Computed values

PBEsol gives orthorhombic La1 O1 S1 in Cmce a cell parameter a of 13.15 angstrom, a length of lattice vector b of 5.868 angstrom, a c lattice constant of 5.863 angstrom, a density ρ of 5.491 g/cm3, an average nearest-neighbor distance of 2.280 angstrom and a closest atom–atom distance of 2.103 angstrom. When it is measured, a = 13.215, b = 5.943, c = 5.938 Å (diffraction, on the paper's own axes).
PBEsol gives CaAgP in P-62m a mean atomic volume of 19.2 Å³/atom. When it is measured, the volume is 19.93 Å³/atom (diffraction).
MACE-MPA-0 (machine-learned potential) gives a (010)-oriented monoclinic P1 Pd1 Te1 surface in Cm (3.6 Å thick) (remark: doubtful) a surface energy σ of 0.23 J/m2.
PBE gives a silicon dopant on an antimony site (site 3 of 4) in a sheet of Ge1 Sb4 Se8 Sn1 (with 25% silicon) (remark: doubtful) a work function Φ of 5.14 eV.
HSE06@PBE predicts that trigonal Cl1 Mg2 P1 in P3m1 has a calculated bandgap energy of 2.56 eV.
PET-MAD-S 1.6 (machine-learned potential) gives B substituting for C in Lu6ZnSnC2 in P4/mmm (1 in 6) an energy of substitution of 1.53 eV.
HSE06@PBE gives a (101̄0)-oriented wurtzite indium phosphide surface (7.3 Å thick) a calculated bandgap energy of 1.74 eV. As measured, InP (P63mc) has a band gap of 1.42 eV (nanostructure, 300 K, photoluminescence).
PBEsol predicts that the (010) surface of sinoite (disilicon dinitride oxide) (11.0 Å thick) has an electron affinity (EA) of 3.48 eV.
PBE gives a (110)-oriented cubic Co1 Cu2 surface in Fm3̄m (3.9 Å thick) a mean density of states in a window of roughly ±0.2 eV centred on E_F of 1.280 states/eV per atom, an electron spin polarization in an energy window around E_F of -70.34 % and a maximum site-projected spin moment of 1.715 μ_B.
PBE predicts that a (100)-oriented monoclinic Mo1 Si4 W1 surface in C2/m (3.9 Å thick) has a work function Φ of 4.47 eV.
rev-vdW-DF2 gives RuPd4AlI2 in I4/mmm (remark: doubtful: it includes the strain energy of another functional's geometry) a formation energy of -0.33 eV atom⁻¹.
PBEsol predicts that a niobium dopant on a chromium site in trigonal Cr1 N3 Ti2 in P3̄m1 (sublattice concentration 1/4) has a mean density of states in a window of roughly ±0.4 eV centred on E_F of 0.453 states/eV per atom, an electron spin polarization in an energy window around E_F of 6.15 %, a total magnetic moment per cell of 6.25 μ_B and a maximum site-projected spin moment of 2.098 μ_B.
LDA predicts that a manganese dopant on a silicon site (site 3 of 3) in trigonal Ge3 Si3 Sn2 in P3m1 (sublattice concentration 1/12) has an energy of substitution of 1.88 eV.
PBE gives the neutral hydrogen interstitial in tetragonal Mo1 Ta1 W1 in I4mm (vs. pure elements, 27 atoms/cell) (remark: doubtful: it includes the strain energy of another functional's geometry) a formation enthalpy of 0.33 eV.
r²SCAN+D3(BJ) gives orthorhombic Al3 As1 P2 in Pmn2₁ a direction-averaged hole mass m_h (harmonic mean) of 0.411 m0.
MACE-MPA-0 (machine-learned potential) gives Sr2TiNbO6 in P4/mmm a formation energy of -3.11 eV atom⁻¹.